DFT results

With rev-vdW-DF2, we obtain for BiSb$_{3}$Se$_{6}$ (Cm, No. 8) a cell length a of 7.087 Å, a cell length b of 4.088 Å, a length of lattice vector c of 19.12 Å, a density ρ of 6.332 g/cm^3, an average nearest-neighbor distance ⟨d$_{NN}$⟩ of 2.868 Å and a mean interatomic distance between selenium and its 3 nearest neighbouring atoms of 2.893 Å. With DFT (PBEsol), we obtain for As$_{2}$Ga$_{4}$PSb (P$\bar{4}$2m, No. 111) an E$_{f}$ of -0.25 eV per atom. With PBE0, we obtain for triclinic CaGe$_{2}$O$_{5}$ a theoretical largest spacing between adjacent energy levels near the Fermi level of 4.901 eV and a theoretical energy of the lowest unoccupied state relative to the highest occupied state of 4.901 eV. Calculations on the (111) surface of L12 ScAl3 (Pm-3m) (9.4 Å film) with DFT (PBE) yield a work function of 4.54 eV. Calculations on the V$_{\mathrm{S}}$[0] defect in SSeW (P$\bar{3}$m1, No. 164) (24-atom supercell) with PBE+D3(BJ) yield an average outward movement of the atoms coordinating the defect site of -0.048 Å and a maximum host-atom displacement Δr$_{max}$ of 0.056 Å. With r2SCAN meta-GGA, we obtain for Hf substituting for Ti in TiNb2N3 (P21/m) (1 in 4) a cell length a of 2.978 Å, a cell length b of 5.449 Å, a length of lattice vector c of 7.872 Å, a doped-site bond distance d$_{avg}$, averaged over the 6 nearest neighbours of 2.223 Å and a ΔV$_{atom}$/V$_{atom}$ of 1.669 %. With DFT (PBEsol), we obtain for scheelite-type O$_{4}$PbW(001) surface (9.0-Å-thick slab) an ionization potential (IP) of 6.99 eV. In experiments on bulk Si (diamond, Fd-3m), the smallest direct gap is 3.4 eV (approximate). With HSE06@PBE, we obtain for diamond cubic Si(111) surface (slab thickness 6.3 Å, H-passivated) a theoretical minimum vertical band gap of 2.741 eV. With DFT (PBEsol), we obtain for GePdPtSi (Pmc2$_{1}$, No. 26) a density of electronic states g(E) within roughly 0.2 eV on either side of the Fermi level of 0.244 states/eV per atom, an isotropic shear modulus μ (Hill approximation) of 65.01 GPa, a Young's modulus (Voigt–Reuss–Hill average) of 172.7 GPa, a Poisson's ratio (Hill) of 0.328, a longitudinal wave velocity of the polycrystalline aggregate of 4.832 km s⁻¹ and a transverse elastic wave velocity in the polycrystal of 2.445 km s⁻¹. Calculations on rock-salt ClCs(001) surface (Fm$\bar{3}$m, No. 225) (10.4-Å-thick slab) with DFT (PBEsol) yield a surface energy per unit area of 0.10 J m⁻². With HSE06@PBE, we obtain for wurtzite GeC (P63mc) a theoretical minimum vertical band gap of 3.877 eV. In the lab, NaO8V3 (P21/m) shows b = 3.61, c = 7.345 Å (powder X-ray diffraction, on the paper's own axes). With DFT (PBEsol), we obtain for NaO$_{8}$V$_{3}$ (P2$_{1}$/m, No. 11) a cell length a of 7.337 Å, a cell length b of 3.564 Å and a length of lattice vector c of 12.07 Å.